{"compound": "Sr2CuZn", "space_group": "R3m", "system": "+3.6% uniaxial strain along [11-20]", "method": "hybrid DFT (HSE06)", "lowest zone-centre optic mode frequency (negative when imaginary) [cm⁻¹]": 64.38}
{"compound": "tetragonal Ru2Ge3", "system": "at a pressure of 6 GPa", "measured": "Ru2Ge3 (tetragonal (high-temperature), P-4c2) at ambient pressure: band gap 0.34 eV (high-temperature phase, from resistivity, resistivity vs temperature)", "method": "hybrid DFT (HSE06)", "calculated band-gap energy [eV]": 0.74}
{"compound": "Ca1 La1 Zn2", "space_group": "Fm-3m", "method": "LDA (VWN)", "average DOS within approximately ±0.2 eV of the Fermi level [states/eV per atom]": 0.756}
{"compound": "Ca2 I1 O6 Tl1", "space_group": "R3", "method": "DFT (PBEsol)", "ΔH_f [eV atom⁻¹]": -1.65}
{"compound": "Sn1 Ta1", "space_group": "P213", "method": "rMS-RPBEl", "average DOS within approximately ±0.2 eV of the Fermi level [states/eV per atom]": 0.366}
{"compound": "Au1 Ca2 Mg1", "space_group": "P4/mmm", "method": "optPBE-vdW", "remark": "without LO-TO splitting", "highest optical phonon frequency at Γ [cm⁻¹]": 246}
{"compound": "As2 Au4 Sr1", "space_group": "R-3m", "method": "DFT-LDA", "average DOS within approximately ±0.2 eV of the Fermi level [states/eV per atom]": 0.190}
{"compound": "B3 V2", "space_group": "Cmcm", "system": "under uniaxial strain of +3% in the [100] direction", "measured": "unstrained B3 V2 (Cmcm): volume 8.41 Å³/atom (diffraction)", "method": "hybrid DFT (HSE06)", "cell volume per atom [A^3/atom]": 8.2}
{"compound": "Cu1 Hf1 Ir1", "space_group": "Cmcm", "system": "(010) biaxial strain, ε = -1.6%", "method": "hybrid DFT (HSE06)", "remark": "without LO-TO splitting", "highest optical phonon frequency at Γ [cm⁻¹]": 249}
{"compound": "Bi4 In6 P1 Sb1", "space_group": "P3m1", "method": "DFT (r2SCAN)", "ΔH_f [eV atom⁻¹]": -0.09}
{"compound": "In7Sn2", "space_group": "P-31m", "method": "hybrid DFT (HSE06)", "cell volume per atom [A^3/atom]": 26.8}
{"compound": "Ag2 Ga2 S3 Te1", "space_group": "C2", "system": "+1.5% biaxial strain parallel to (010), zero out-of-plane strain", "method": "revPBE0", "remark": "without LO-TO splitting", "highest optical phonon frequency at Γ [cm⁻¹]": 330}
{"compound": "CaS2", "space_group": "C2/c", "method": "SOGGA11-X", "calculated band-gap energy [eV]": 4.35}
{"compound": "HfSc3Ta4Ga4", "space_group": "I4mm", "system": "-4.5% uniaxial strain along [100], other dimensions held", "method": "r2SCAN+D3(BJ)-ATM", "calculated band-gap energy [eV]": 0.00}
{"compound": "Co1 Cu1 In2", "space_group": "Imm2", "method": "MACE-MPA-0 (machine-learned potential)", "bulk elastic modulus [GPa]": 79}
{"compound": "Al3 Ba1 Zn1", "space_group": "I4mm", "method": "PET-OMat-S (machine-learned potential)", "lowest zone-centre optic mode frequency (negative when imaginary) [cm⁻¹]": 91.38}